Simulation summary

When manganese(II,III) oxide (Mn3O4) [I4_1/amd] is calculated with PBE0, Reuss's bound, as under hydrostatic pressure, the bulk modulus B is 137 GPa. In the lab, Mn3O4 (I41/amd) shows a bulk modulus of 137.4 GPa.

We ran rVV10 on rutile iron(II) fluoride and found that its bulk modulus B is 103 GPa. Experimentally, it has a bulk modulus of 100 GPa.

When palladium hydride (PdH) [Fm-3m] is calculated with revTPSS, the bulk modulus B is 201 GPa. When PdH (Fm-3m) is measured, the bulk modulus is 130 GPa (298 K, DAC XRD compression).

We ran PBE+D3 on Re2P [Pnma] and found that its bulk modulus B is 321 GPa. When it is measured, the bulk modulus is 304 GPa (powder).